Simulation summary

When monoclinic VMg3O4 in No. 13 is calculated with r2SCAN+U, the volume is 9.5 Å³/atom.
When YMn2Pd9 in P4/mmm is calculated with r²SCAN, the volume is 15.6 Å³/atom.
When tetragonal ZnCaSbH in No. 129 is calculated with r2SCAN+rVV10, the volume is 19.0 Å³/atom.
We ran r2SCAN+rVV10 on orthorhombic GaCa3As3 in No. 62 and found that its volume is 24.2 Å³/atom.
We ran r²SCAN on cubic SnSc in No. 225 and found that its volume is 25.7 Å³/atom.
In the lab, Sb2S3 (Pnma) shows a volume of 24.25 Å³/atom (173 K, diffraction). We ran r2SCAN+rVV10 on stibnite antimony trisulfide and found that its volume is 24.7 Å³/atom.
When DyCr2Si2C in P4/mmm is calculated with GGA-PBEsol, the volume is 13.2 Å³/atom.
We ran r2SCAN+U on rhombohedral FeLa2LiO6 in No. 148 and found that its volume is 11.3 Å³/atom.
As measured, MgSO4 (Pnma) has a volume of 11.35 Å³/atom (diffraction). We ran r²SCAN on orthorhombic MgSO4 (magnesium sulfate) in No. 62 and found that its volume is 11.4 Å³/atom.
We ran r²SCAN on monoclinic MoCa2O5 in No. 5 and found that its volume is 15.0 Å³/atom.
We ran r2SCAN0 on ScGeTe4 in C2/m and found that its volume is 37.7 Å³/atom.
We ran r2SCAN+U on rhombohedral VCaO2 in No. 166 and found that its volume is 11.6 Å³/atom.
When Sr2(O2)F2 in C2/m is calculated with r2SCAN+rVV10, the volume is 14.8 Å³/atom.
We ran r²SCAN on Sr2CuSi in P21/m and found that its volume is 29.1 Å³/atom.
We ran r²SCAN on hexagonal AlIn2N3 in No. 186 (spin polarization neglected) and found that its volume is 13.8 Å³/atom.
When tetragonal CoLaSb2 in No. 129 is calculated with r²SCAN, the volume is 24.8 Å³/atom.
When orthorhombic CaSrLiGe3 in No. 69 is calculated with r²SCAN, the volume is 23.6 Å³/atom.
When triclinic RbHSeO3 in No. 2 is calculated with r²SCAN, the volume is 15.7 Å³/atom.
As measured, SiSe2 (Ibam) has a volume of 28.25 Å³/atom (diffraction). When orthorhombic silicon diselenide in No. 72 is calculated with r2SCAN+rVV10, the volume is 28.0 Å³/atom.
We ran r²SCAN on tetragonal Zn2GeSiAs4 in No. 82 and found that its volume is 22.0 Å³/atom.
When hexagonal InMgSc in No. 194 is calculated with r²SCAN, the volume is 22.1 Å³/atom.
When CaAu6Bi2 in P3m1 is calculated with r²SCAN, the volume is 21.4 Å³/atom.
When monoclinic RuYCaSrO6 in No. 7 is calculated with r²SCAN, the volume is 13.2 Å³/atom.
We ran r²SCAN on Mn3CoRh2As3 in Amm2 and found that its volume is 14.4 Å³/atom.